Calculated properties

crystal & symmetry & case & experiment & functional & result \\
\hline
titania & P4$_2$/nmc & - & TiO2 (phase not stated): band gap 3.1 eV (approximate) & DFT-r2SCAN & computed band gap 2.8 eV \\
ZnCoNiO$_4$ & Imma & - & - & DFT-HSE06 & largest spin moment on one atom 0.926 μB \\
Ga$_3$Al$_3$As$_5$Bi & P3m1 & - & - & DFT-PBE & density of states within about 0.4 eV of the Fermi level 0.061 states/eV per atom \\
β-zinc metaphosphate & - & +1% uniaxial strain along [010] & unstrained ZnP2O6 (Cc): volume 13.17 Å³/atom (293 K, diffraction) & PET-OMat-S (machine-learned potential) & volume 14 Å³ per atom \\
Ba2TiZrO6 & P4/mmm & +1% uniaxial strain along [100] & - & rigid-ion Morse (force field) & volume 14 Å³ per atom \\
InAlSb2 & R3m & - & - & r2SCAN+D3(BJ) & computed band gap 1.0 eV \\
Ge$_2$Y$_2$Te$_5$ & P$\bar{3}$m1 & +1.5% biaxial strain in the (0001) plane & - & GLLB-SC & computed band gap 1.4 eV \\
Ga3P2As & I-4m2 & - & - & DFT-r2SCAN & volume 21 Å³ per atom \\
strontium zirconium oxide & Pm$\bar{3}$m & at 5 GPa & - & GW (G₀W₀@PBE) & computed band gap 5.1 eV \\
K$_2$Sn$_2$CS & P3m1 & +2.25% shear strain between [1-100] and [0001] & - & DFT-PBE & density of states within about 0.2 eV of the Fermi level 0.747 states/eV per atom; energy relative to the unstrained cell 0.491 meV/atom; shear stress 0.263 GPa \\
Al$_3$NPAs & P3m1 & +2.4% uniaxial strain along [0001] & - & DFT (LDA) & computed band gap 0.0 eV \\
CsRbAgInCl6 & F-43m & - & - & DFT-PBEsol & lattice constant a 10.34 Å; density 3.932 g/cm³; mean distance to the nearest neighbour 2.762 Å \\
CoNi$_2$Si$_6$ & Immm & +2% uniaxial strain along [010] & - & DFT-r2SCAN & longest distance from Co to its first shell of neighbours 2.306 Å; mean transverse strain -0.741 % \\
PdAuSn$_8$ & C222 & +2% biaxial strain in the (001) plane & - & DFT-PBEsol & volume 25 Å³ per atom \\
Al$_4$P$_3$Bi & Amm2 & - & - & GFN1-xTB (tight binding) & volume 25 Å³ per atom \\
CsAu$_3$Se$_2$ & P$\bar{3}$m1 & -2.25% biaxial strain in the (10-10) plane, other dimensions held & - & GW (G₀W₀@PBE) & computed smallest direct gap 2.050 eV \\